Cd₄Pd₅Mn [P4/mmm, No. 123] / r²SCAN / largest atom-resolved magnetic moment 4.17 μ_B / saturation magnetic polarisation Js 0.00 T / modulus of the electron spin polarization P(EF) 0.00 % / E(lowest non-FM order) − E(FM) -82 meV per magnetic atom
TcBi₂₂PbAs₈Se₂₄ [P1, No. 1] / r²SCAN+rVV10 / largest atom-resolved magnetic moment 1.96 μ_B / saturation magnetic polarisation Js 0.00 T / E(lowest non-FM order) − E(FM) -2.3 meV per magnetic atom
V₁₃O₁₆ [I-42m, No. 121] / r²SCAN+U / largest atom-resolved magnetic moment 1.99 μ_B / saturation magnetic polarisation Js 0.09 T / modulus of the electron spin polarization P(EF) 4 % / E(lowest non-FM order) − E(FM) -155 meV per magnetic atom
Zn11Mn6Fe6O32 [R32] / r²SCAN+U / largest atom-resolved magnetic moment 4.00 μ_B / saturation magnetic polarisation Js 0.00 T / E(lowest non-FM order) − E(FM) -2 meV per magnetic atom
La₄O [P3m1, No. 156] / r²SCAN / largest atom-resolved magnetic moment 0.18 μ_B / saturation magnetic polarisation Js 0.01 T / modulus of the electron spin polarization P(EF) 11 % / E(lowest non-FM order) − E(FM) 73 meV per magnetic atom
MnFe₂Si [P4₂/mmc, No. 131] / r²SCAN / largest atom-resolved magnetic moment 2.53 μ_B / saturation magnetic polarisation Js 1.80 T / modulus of the electron spin polarization P(EF) 12 % / E(lowest non-FM order) − E(FM) 57 meV per magnetic atom [expt.: MnFe2Si (Fm-3m): saturation moment per atom = 0.575 μB (saturation magnetization)]
Ni₃Sc [P6₃/mmc, No. 194] / r²SCAN (remark: the magnetic order is undecided) / largest atom-resolved magnetic moment 0.27 μ_B / saturation magnetic polarisation Js 0.13 T / modulus of the electron spin polarization P(EF) 74 % / E(lowest non-FM order) − E(FM) 2 meV per magnetic atom
K3Ta4N8 [P-4] / r²SCAN (remark: the magnetic order is undecided) / largest atom-resolved magnetic moment 0.12 μ_B / saturation magnetic polarisation Js 0.04 T / modulus of the electron spin polarization P(EF) 96 %